Calculations on Fe2VSe3 (P2_1/m, #11) with r2SCAN+rVV10 yield a maximum local spin magnetic moment μ_spin within a sphere of 3.05 μ_B. With r2SCAN+U, we obtain for La2NiSnO6 (R-3, #148) a maximum local spin magnetic moment μ_spin within a sphere of 1.70 μ_B. Calculations on PuWC2 (Pnma, #62) with DFT (r2SCAN) yield a maximum local spin magnetic moment μ_spin within a sphere of 3.93 μ_B and a stabilization energy of the best altermagnetic state over the best competing magnetic state of -5.8 meV per magnetic atom. Calculations on LaSc2Mg3 (P4/mmm, #123) with DFT (r2SCAN) yield a maximum local spin magnetic moment μ_spin within a sphere of 0.22 μ_B. Calculations on La7Ga3 (P6_3mc, #186) with DFT (r2SCAN) yield a maximum local spin magnetic moment μ_spin within a sphere of 0.28 μ_B, a mean spin splitting ⟨ΔE_s⟩ of the filled bands (topmost 1 eV) of 0.013 eV, an average spin splitting in the lowest 1 eV of unoccupied states of 0.013 eV, a largest transport spin polarization of 0.0 % and a stabilization energy of the best altermagnetic state over the best competing magnetic state of 15 meV per magnetic atom. Calculations on Hg3MnBr8 (R-3m, #166) with r2SCAN+U+rVV10 yield a maximum local spin magnetic moment μ_spin within a sphere of 4.58 μ_B. Calculations on MnFe2Ge3 (Cmmm, #65) with DFT (r2SCAN) yield a maximum local spin magnetic moment μ_spin within a sphere of 2.52 μ_B. Calculations on Ba5As2PO (Cmc2_1, #36) with r2SCAN+rVV10 yield a maximum local spin magnetic moment μ_spin within a sphere of 0.28 μ_B and a stabilization energy of the best altermagnetic state over the best competing magnetic state of -1.3 meV per magnetic atom. With r2SCAN+U, we obtain for K3Cr(OH)6 (R-3c) a maximum local spin magnetic moment μ_spin within a sphere of 2.49 μ_B, a mean spin splitting ⟨ΔE_s⟩ of the filled bands (topmost 1 eV) of 0.000 eV, an average spin splitting in the lowest 1 eV of unoccupied states of 0.011 eV and a stabilization energy of the best altermagnetic state over the best competing magnetic state of 0.0 meV per magnetic atom. Calculations on FrMgCoF6 (Imma, #74) with r2SCAN+U yield a maximum local spin magnetic moment μ_spin within a sphere of 3.15 μ_B, a mean spin splitting ⟨ΔE_s⟩ of the filled bands (topmost 1 eV) of 0.021 eV, an average spin splitting in the lowest 1 eV of unoccupied states of 0.001 eV and a stabilization energy of the best altermagnetic state over the best competing magnetic state of 0.7 meV per magnetic atom. Calculations on C5H5CuN3O5 (Pnma, #62) with r2SCAN+rVV10 yield a maximum local spin magnetic moment μ_spin within a sphere of 0.66 μ_B and a stabilization energy of the best altermagnetic state over the best competing magnetic state of -7.6 meV per magnetic atom. With DFT (r2SCAN), we obtain for LaCoSi2 (Cmcm, #63) a maximum local spin magnetic moment μ_spin within a sphere of 0.55 μ_B. Calculations on Li4Ni3Co3O12 (P-1) with r2SCAN+U yield a maximum local spin magnetic moment μ_spin within a sphere of 0.99 μ_B. Calculations on Gd2Ti2O5Te2 (I4/mmm, #139) with r2SCAN+rVV10 yield a maximum local spin magnetic moment μ_spin within a sphere of 6.90 μ_B. With r2SCAN+U, we obtain for CuSeO3 (P2_1/c, #14) a maximum local spin magnetic moment μ_spin within a sphere of 0.73 μ_B and a stabilization energy of the best altermagnetic state over the best competing magnetic state of -1.4 meV per magnetic atom. As measured, it has an ordered moment of 0.73 μB (monoclinic, for Cu, 1.5 K, neutron diffraction). With DFT (r2SCAN), we obtain for Mn2PdN (R-3m) a maximum local spin magnetic moment μ_spin within a sphere of 3.40 μ_B. Calculations on La21Fe8C12Bi7 (Fm-3m, #225) with DFT (r2SCAN) yield a maximum local spin magnetic moment μ_spin within a sphere of 2.01 μ_B and a stabilization energy of the best altermagnetic state over the best competing magnetic state of -2.4 meV per magnetic atom. With DFT (r2SCAN), we obtain for MnZn4 (C2/m) a maximum local spin magnetic moment μ_spin within a sphere of 3.72 μ_B. With r2SCAN+U, we obtain for Ba2CrTaO6 (Fm-3m) a maximum local spin magnetic moment μ_spin within a sphere of 2.44 μ_B. With DFT (r2SCAN), we obtain for Rb2PbPdF6 (Fm-3m, #225) a maximum local spin magnetic moment μ_spin within a sphere of 1.37 μ_B. With DFT (r2SCAN), we obtain for HfFe3Ge2 (P63/mmc) a maximum local spin magnetic moment μ_spin within a sphere of 2.80 μ_B, a mean spin splitting ⟨ΔE_s⟩ of the filled bands (topmost 1 eV) of 0.053 eV, an average spin splitting in the lowest 1 eV of unoccupied states of 0.074 eV, a largest transport spin polarization of 0.0 % and a stabilization energy of the best altermagnetic state over the best competing magnetic state of 21 meV per magnetic atom. Calculations on Hf3Mn4Ge4 (Immm, #71) with DFT (r2SCAN) yield a maximum local spin magnetic moment μ_spin within a sphere of 3.14 μ_B and a stabilization energy of the best altermagnetic state over the best competing magnetic state of -26 meV per magnetic atom. Calculations on Bi4MnS7 (C2/m, #12) with r2SCAN+rVV10 yield a maximum local spin magnetic moment μ_spin within a sphere of 4.27 μ_B. With DFT (r2SCAN), we obtain for WCr3Ir4 (I4/mmm) a maximum local spin magnetic moment μ_spin within a sphere of 2.73 μ_B.